| Crystal | Space group | Case | experimental value | Theory | Remark | Result |
|---|---|---|---|---|---|---|
| orthorhombic PbCl2 | - | under biaxial strain of +3.6% in the (010) plane, other dimensions fixed | - | rSCAN | - | m_h* (harmonic average over directions) 2.662 mₑ |
| PdPtS2 | C2/m | - | - | PBE+D3(BJ) | - | density of states within about 0.2 eV of the Fermi energy 0.546 states/eV per atom |
| GeH2 | P4_32_12, #96 | - | - | rev-vdW-DF2 | - | calculated E_g (direct) 1.518 eV |
| CoNiCu | P3m1 | -1% uniaxial strain along [1-100] | - | PET-OMat-S (machine-learned potential) | - | cell volume per atom 11 Å³/atom |
| CuIn2Sn2 | C2/c, #15 | uniaxial strain ε = -1.5% along [010] | - | MACE-MPA-0 (machine-learned potential) | - | E_strained − E_unstrained 0.628 meV per atom; uniaxial stress σ (positive in tension) -0.572 GPa |
| CrBi2S2Te2 | - | 2D sheet, biaxially strained in plane by +3% | - | DFT (PBEsol) | - | density of states within about 0.2 eV of the Fermi energy 0.545 states/eV per atom; spin polarization around the Fermi energy 99.36 %; largest local magnetic moment (spin contribution) 3.367 Bohr magnetons |
| MgHf2Ti | Pmm2 | - | - | SevenNet-0 (machine-learned potential) | - | softest optical mode frequency at q = 0 (negative if unstable) 27.59 cm^-1 |
| PbSnTe2 | Pmm2, #25 | - | - | DFT (PBE) | - | crystallographic density D_x 6.993 g cm⁻³; mean nearest-neighbor separation 3.148 Å; lattice parameter a 4.583 Å; lattice parameter b 6.497 Å; lattice parameter c 4.635 Å; average distance from the Te site to its 6 nearest neighbors 3.258 Å |
| ordered In0.5GaAl0.5Se3 | R3, #146 | uniaxial strain ε = -1% along [0001] | - | optB88-vdW | doubtful: the k-mesh, or the interpolation on it, may be too coarse | density of states within about 0.2 eV of the Fermi energy 0.023 states/eV per atom |
| Ca3H2I4 | I4/mmm, #139 | at 6 GPa | - | r2SCAN meta-GGA | - | lattice parameter a 8.352 Å; lattice parameter c 7.929 Å; crystallographic density D_x 3.782 g cm⁻³; mean nearest-neighbor separation 2.529 Å; smallest first-neighbour distance of iodine 2.954 Å; longest center-to-vertex distance in the I coordination polyhedron 3.019 Å |
| Cu2Pt3 | P-3m1, #164 | - | - | SevenNet-0 (machine-learned potential) | - | cell volume per atom 15 Å³/atom |
| ordered WSe0.5Te1.5 | P3m1, #156 | - | - | rev-vdW-DF2 | - | cell volume per atom 24 Å³/atom |
| Na3Cl2Br | P-6m2, #187 | under biaxial strain of +3% in the (0001) plane, other dimensions fixed | - | r2SCAN meta-GGA | - | calculated bandgap 4.7 eV |
| L21 TiCo2Sn | - | - | ordered moment 1.03 μB (for Co, Moment per Co) | DFT (PBEsol) | - | average band velocity magnitude at E_F 2.643 10⁵ m/s; largest local magnetic moment (spin contribution) 0.971 Bohr magnetons |
| CoPd2NiGe4 | Pm, #6 | at 12 GPa | - | DFT-LDA | - | cell volume per atom 13 Å³/atom |
| SnGe4Si | P3m1, #156 | biaxially strained by -1.5% in the (11-20) plane | - | DFT (PBE) | without LO-TO splitting | top zone-centre optical mode 374 cm^-1 |